{"compound": "Hf4TaW3Si4", "space_group": "I-42m", "system": "biaxially strained by -2.25% in the (001) plane", "method": "mTASK", "remark": "doubtful", "mean density of states in a window of roughly ±0.4 eV centred on EF [states/eV per atom]": 0.375}
{"compound": "β-ZrSi", "space_group": "Cmcm", "system": "+1% biaxial strain in the (010) plane", "method": "MACE-MPA-0 (machine-learned potential)", "average volume per atom [Å3/atom]": 17.9, "experiment": "unstrained ZrSi (Cmcm): volume = 17.49 Å³/atom (diffraction)"}
{"compound": "Li3Nb2BiO9", "space_group": "P-3m1", "method": "PBEsol", "average volume per atom [Å3/atom]": 12.7}
{"compound": "B20 RuGe", "space_group": "P213", "method": "PBEsol", "remark": "without LO-TO splitting", "highest-frequency Γ mode without LO–TO splitting [cm-1]": 300}